First-principles data

DFT (PBEsol) predicts that monoclinic LiAsSe2 [No. 12] has a lattice constant a of 7.696 Å, a lattice constant b of 7.682 Å and a lattice constant c of 5.567 Å.

PW91 predicts that the (110) surface of MgO [Fm-3m] (9.0 Å film) (remark: doubtful: it includes the strain energy of another functional's geometry) has a surface energy of 2.14 J/m2. Experimentally, MgO (Fm-3m) has a mean surface energy of 1 J/m² (298 K, in vacuum or inert gas).

DFT (PBEsol) predicts that a neutral Cu vacancy in CuZn [R-3m] (32-atom cell) has a mean outward shift of the defect site's first shell of neighbours of -0.019 Å and a largest shift of a host atom of 0.051 Å.

DFT-LDA predicts that the (11-20) surface of TaNbN2 [P-6m2] (8.8 Å film) has a density of states within about 0.2 eV of the Fermi level of 0.487 states/eV per atom.

PBE0@PBE predicts that a (10-10) slab of indium mononitride (thickness of about 12 Å, with substitution of the outermost In by Ga) has an ionization energy of 6.46 eV.

MACE-MPA-0 (machine-learned potential) predicts that Ba3SrIn2Ta2O12 [I4mm] has a formation energy of -2.76 eV/atom.

HSE06@PBE predicts that the (010) surface of InAl3As4 [Cm] (8.2 Å film) has an ionization energy of 5.65 eV.

DFT (PBE) predicts that a neutral Co vacancy (11-fold site) in Ag3Co3Sn2 [R-3m] (32-atom cell) has a density of states within about 0.4 eV of the Fermi level of 0.800 states/eV per atom, a spin polarisation near the Fermi level of -53.76 %, a net spin moment of the cell of 12.17 μB and a largest spin moment on one atom of 1.690 μB.

DFT (r2SCAN) predicts that Al substituting for Zn in ZnGa2Se4 [I-4] (under +3% of biaxial strain in the (001) plane, 1 in 5) has a computed widest gap near the Fermi level of 1.618 eV and a computed gap between filled and empty levels of 0.000 eV. In experiments on undoped ZnGa2Se4 (I-4), the band gap is 2.47 eV (powder, 295 K, diffuse reflectance).

DFT (PBEsol) predicts that the B_C defect in trigonal Y2CH2 [No. 164] (1/6 substitution) has a substitution energy of 1.57 eV.

DFT (PBE) predicts that a sheet of ZrSnN2Cl2 [C2/m] (2 layers) has an electron affinity of 5.67 eV.

DFT (PBEsol) gives the (11-20) surface of HfZrN2 [P-6m2] (4.8 Å film) a density of states within about 0.2 eV of the Fermi level of 0.658 states/eV per atom.

DFT (PBEsol) gives the Pb_Na defect (5-fold site) in trigonal NaBiTeSe [No. 156] (1/8 substitution) (remark: doubtful) a net spin moment of the cell of 0.001 μB and a largest spin moment on one atom of 0.000 μB.

DFT (PBEsol) gives the Ti_Nb× defect in cubic TiNbCo4 [No. 216] (24-atom simulation cell) a density of states within about 0.4 eV of the Fermi level of 1.441 states/eV per atom, a spin polarisation near the Fermi level of -6.14 % and a largest spin moment on one atom of 0.234 μB.

PET-OMAD-S+D3(BJ) (machine-learned potential) gives a (010)-oriented monoclinic ordered In0.25Ga0.25Al0.5N surface [No. 8] (thickness t = 4.8 Å) a surface energy of 2.29 J/m2.

DFT-LDA gives the Al_i× defect in monoclinic ordered AlP0.75Sb0.25 [No. 8] (32-atom supercell, referenced to the pure elements) (remark: doubtful: it includes the strain energy of another functional's geometry) a formation energy of 2.66 eV.